| Compound | Symmetry | System | Theory | Cell volume per atom [Å^3/atom] | observed |
|---|---|---|---|---|---|
| Hf₃Si₂ | No. 127 | -0.5% (001) biaxial strain | vdW-DF-cx | 17.6 | - |
| NiV | No. 10 | - | HSE | 11.5 | - |
| Tl₄CdP₄S | No. 160 | at 1 GPa | r²SCAN | 26.8 | - |
| Sb3As | R-3m | - | optB88-vdW | 31.9 | - |
| Fe₂V | No. 71 | - | MACE-MPA-0 (machine-learned potential) | 12.1 | - |
| Zr2MoIn | P4/mmm | - | r²SCAN | 20.5 | - |
| Ir₃CoSb₄Te₄ | No. 146 | - | vdW-DF3-opt1 | 21.8 | - |
| Pd₅Sr | No. 191 | - | r²SCAN | 18.6 | volume 18.37 Å³/atom (diffraction) |